{"compound": "InGeTe3", "space_group": "R-3, #148", "system": "-4.5% biaxial strain in the (0001) plane", "method": "HSE06+D3", "theoretical lowest direct band-gap energy E_dir [eV]": 0.670, "E_strained − E_unstrained [meV per atom]": 43.52, "mean in-plane stress (negative in compression) [GPa]": -5.047}
{"compound": "Pb2NbO4", "space_group": "I4/mmm, #139", "method": "PBEsol", "remark": "without LO-TO splitting", "highest-frequency Γ mode without LO–TO splitting [cm⁻¹]": 545}
{"compound": "C5H5BrNO4Re", "space_group": "P-1, #2", "system": "at 2 GPa", "method": "r²SCAN+D3(BJ)", "theoretical bandgap [eV]": 3.2}
{"compound": "In2Si2O7", "space_group": "C2/m", "method": "HSE06", "formation energy per atom [eV per atom]": -2.4}
{"compound": "Ba5SrTi4O14", "space_group": "Amm2, #38", "system": "at 4.5 GPa", "method": "r²SCAN-L", "remark": "doubtful", "hole effective mass m_h* harmonically averaged over directions [mₑ]": 1.450}
{"compound": "Hf4C2AsS", "space_group": "P-6m2, #187", "method": "PET-OMat-S (machine-learned potential)", "formation energy per atom [eV per atom]": -1.2}
{"compound": "ZrMoSi", "space_group": "I4/mmm", "method": "TM", "V/N [A^3/atom]": 17}
{"compound": "TiNi6Zn", "space_group": "P-6m2, #187", "method": "r2SCAN", "V/N [A^3/atom]": 11}
{"compound": "IrCo3Ru", "space_group": "R3m", "method": "r2SCAN", "remark": "doubtful", "V/N [A^3/atom]": 13}
{"compound": "CoIn6", "space_group": "P4/mmm, #123", "system": "-1% uniaxial strain along [100]", "method": "HISS", "theoretical bandgap [eV]": 0.0}
{"compound": "Hf2FeCu", "space_group": "P4/mmm, #123", "method": "r²SCAN-L", "V/N [A^3/atom]": 16}
{"compound": "SnSi2O6", "space_group": "C222, #21", "system": "at 5 GPa", "method": "PET-OMat-S (machine-learned potential)", "V/N [A^3/atom]": 16}
{"compound": "Ta2WB6", "space_group": "R-3m", "system": "+2% uniaxial strain along [11-20]", "method": "vdW-DF-C09", "theoretical bandgap [eV]": 0.0}
{"compound": "Ba6Sr5CaMg4", "space_group": "C2/m, #12", "system": "+2% biaxial strain in the (010) plane", "method": "r2SCAN", "remark": "doubtful", "E_strained − E_unstrained [meV per atom]": 2.679}
{"compound": "FeIr9Cu2", "space_group": "P4/mmm, #123", "method": "PET-OMat-S (machine-learned potential)", "remark": "without LO-TO splitting", "highest-frequency Γ mode without LO–TO splitting [cm⁻¹]": 229}
{"compound": "Ba2RuFeO6", "space_group": "Fm-3m", "system": "-0.75% uniaxial strain along [111]", "method": "HSE06", "magnetic moment per atom [μB per atom]": 0.8}
{"compound": "hcp Al", "system": "+0.8% uniaxial strain along [0001]", "method": "r2SCAN", "remark": "doubtful: the k-mesh, or the interpolation on it, may be too coarse", "E_strained − E_unstrained [meV per atom]": 0.839, "uniaxial normal stress (compression negative) [GPa]": 1.672}
{"compound": "VW2", "space_group": "I4/mmm, #139", "system": "on the lattice of VMn2", "method": "r2SCAN", "density of states N(E) averaged over approximately E_F ± 0.2 eV [states/eV per atom]": 0.371, "⟨v_F⟩ [10⁵ m/s]": 9.624}
{"compound": "Mg5RhZn", "space_group": "P4/mmm, #123", "method": "PBEsol", "remark": "without LO-TO splitting", "highest-frequency Γ mode without LO–TO splitting [cm⁻¹]": 301}
{"compound": "GaAl5B2N8", "space_group": "P3m1, #156", "method": "PBEsol", "average electron effective mass [mₑ]": 0.40}
{"compound": "MgLuCu2", "space_group": "Amm2, #38", "method": "MACE-MPA-0 (machine-learned potential)", "formation energy per atom [eV per atom]": -0.2}
{"compound": "RuCo3GeSi3", "space_group": "R3, #146", "method": "PET-OMat-S (machine-learned potential)", "K_0 [GPa]": 197}
{"compound": "C5FeO5", "space_group": "C2/c, #15", "experimental value": "volume 16.01 Å³/atom (diffraction)", "method": "PET-OMat-S+D3(BJ) (machine-learned potential)", "V/N [A^3/atom]": 16}
{"compound": "Mn2Rh3As", "space_group": "P-3m1", "system": "on the lattice of Mn2Rh3Sb", "method": "PBEsol+DMFT", "largest local d moment surviving at long times in the paramagnet [μB]": 3.995, "largest instantaneous d-electron local moment [μB]": 4.086}